| formula | space group | system | method | remark | result | experiment |
|---|---|---|---|---|---|---|
| Ge3N4 | I-43d | - | DFT (PBEsol) | - | ε_s 12.3 | Ge3N4 (amorphous): static permittivity 8 (film, vapor deposited, average over growth temperatures) |
| L12 MnNi3 | - | neutral interstitial C, 32-atom host supercell | DFT (PBE) | - | largest displacement of a host atom 0.074 Å | - |
| Y2ScAlO6 | P-6m2 | (11-20) surface, 7.0 Å film | DFT (PBEsol) | - | ionisation energy 5.15 eV | - |
| BaFe2S3 | Cmcm, #63 | (110) surface, 13.5 Å thin film | DFT (PBE) | doubtful | mean density of states in a window of roughly ±0.2 eV centred on E_F 0.663 states/eV per atom | - |
| Mo2S3Se | C2/m | sheet, 3 layers | DFT-LDA | - | theoretical smallest direct gap 1.479 eV | - |
| ZrSi2 | - | (110) film, about 7 Å thick | DFT (PBE) | doubtful | mean density of states in a window of roughly ±0.2 eV centred on E_F 0.403 states/eV per atom | - |
| Cd4TeSSe2 | Pm, #6 | - | DFT (PBEsol) | - | density ρ 5.539 g/cc; mean distance to the closest neighbouring atom 2.608 Å; avg. distance from S to its 4 NNs 2.565 Å; avg. distance from Te to its 4 NNs 2.762 Å | - |
| TiIn | P4/mmm, #123 | (110) surface, 4.2 Å thin film | PET-OMAD-S (machine-learned potential) | - | surface energy γ 1.34 J/m² | - |
| BiSb3Te6 | Pm, #6 | 2D sheet, thickness of 2 layers | r²SCAN+D4 | - | ionisation energy 4.82 eV | - |
| HfZrSe2Te2 | P-3m1, #164 | In-for-Hf substitution, 1/4 substitution | rev-vdW-DF2 | - | mean density of states in a window of roughly ±0.4 eV centred on E_F 0.293 states/eV per atom | - |
| C1b NiMnSb | - | - | MACE-MPA-0 (machine-learned potential) | - | average volume per atom 17.3 A^3/atom | volume 17.23 Å³/atom (diffraction) |
| zirconium monogermanide | Fm-3m, #225 | (001) surface, 21.6 Å thin film | DFT (PBE) | - | vacuum work function 4.23 eV | - |